First-principles data

Calculations on POBrCl4 [Cm] with optB86b-vdW yield a volume of 29 Å3/atom.

Experimentally, BaGaF5 (P212121) has a volume of 14.02 Å³/atom (diffraction). Calculations on BaGaF5 [P212121] with r²SCAN yield a volume of 14 Å3/atom.